DFT results

GGA-PBEsol predicts that ZrTaCN (P3m1) has a bulk modulus of 293 GPa. PET-OMat-S (machine-learned potential) gives MgZn2Se3 (#119) a shear modulus (Hill average) of 22.80 GPa, a Young's modulus (Hill average) of 59.61 GPa, an elastic constant C11 of 88.92 GPa, an elastic constant C12 of 23.66 GPa, an elastic constant C13 of 41.80 GPa and an elastic constant C33 of 72.12 GPa. GGA-PBE predicts that antifluorite Li2S (Fm-3m) (at 20 GPa) has a bulk modulus of 110 GPa. As measured, Li2S (Fm-3m) at ambient pressure has a bulk modulus of 52 GPa. GGA-PBEsol predicts that LiMgPdSn (#216) has a density of 6.415 g/cm³, a mean distance to the nearest neighbour of 2.783 Å, a lattice constant a of 6.427 Å and a mean distance from the Pd site to its 8 nearest neighbours of 2.783 Å. Experimentally, LiMgPdSn (F-43m) has a = 6.412 Å (powder X-ray diffraction). GGA-PBEsol gives Mo2CoNi (#47) a resistivity at 300 K of 11.7 μΩ cm. r2SCAN+rVV10 predicts that δ-lithium metaaluminate has a computed smallest direct gap of 7.425 eV. GW (G0W0@PBEsol) gives InAlO3 (R3m) a computed smallest direct gap of 4.247 eV. LDA gives CaCuSe2 (#123) a bulk modulus of 60 GPa. GGA-PBE predicts that alpha-tin (ε_biax = +4.5% in the (001) plane) has a density of states within about 0.2 eV of the Fermi level of 0.143 states/eV per atom, an energy relative to the unstrained cell of 22.49 meV/atom and a mean in-plane stress, positive in tension of 2.054 GPa. r²SCAN gives fluorite-type PtSn2 an electron-phonon coupling constant λ of 0.345 and an electrons' mean free path at 300 K of 13.97 nm. GGA-PBEsol gives SbBN2 (#115) a density of states within about 0.2 eV of the Fermi level of 0.556 states/eV per atom and a mean Fermi velocity of 4.091 10⁵ m/s. GGA-PBEsol gives In4P3As (#115) an elastic constant C33 of 90.04 GPa, an elastic constant C44 of 41.04 GPa, a Poisson's ratio (Hill average) of 0.292, a Vickers hardness (empirical estimate) of 4.667 GPa, a longitudinal speed of sound in a polycrystal of 4.589 km/s and a transverse speed of sound in a polycrystal of 2.489 km/s. r²SCAN gives CsCl-type LiAg (#221) (ε_biax = -1% in the (110) plane) a lowest optical phonon at the zone centre (negative if imaginary) of 318.3 cm⁻¹. GGA-PBEsol gives L11 PtCu (R-3m) (+3% uniaxial strain along [0001]) a mean transverse strain of -0.738 %. GGA-PBE gives zinc-blende SiGe (ε_biax = +1% in the (001) plane) a computed smallest direct gap of 1.480 eV. B3LYP gives antifluorite Na2S (Fm-3m) (at 2 GPa) a computed band gap of 4.21 eV.